DFT results

1. intermetallic NbMo (110) [Pm3̄m, no. 221], 9.1 Å slab: RPBE E_vac − EF 3.92 eV
2. W₃TiSi₂C₆ [P31m, no. 157]: rSCAN theoretical E_gap 0.00 eV
3. ordered WS₁.₅Te₀.₅ [P3m1, no. 156]: PBE+D3(BJ) lattice parameter a 3.231 Å, unit-cell parameter c 12.51 Å
4. GeSSe, neutral missing selenium atom (VSe) in a sheet, supercell of 36 atoms at an in-plane biaxial strain of -1%: HSE06 maximum site-projected spin moment 0.000 Bohr magnetons
5. gamma-GaSe [R3m]: LDA cell volume per atom 23.4 Å³ per atom; vs experimental value: GaSe (P63/mmc): volume = 24.24 Å³/atom (diffraction)
6. spinel cadmium indate [Fd3̄m, no. 227]: HSE06@PBE theoretical E_gap 2.45 eV
7. LaNi₂Ge₂ (lanthanum nickel germanide) [I4/mmm, no. 139], (100)-oriented surface, 4.2 Å slab: PBEsol mean density of states in a window of roughly ±0.2 eV centred on EF 0.900 states/eV per atom
8. V₃As₂Se₃ [P31m, no. 157]: PBEsol lattice parameter a 7.016 Å, unit-cell parameter c 3.205 Å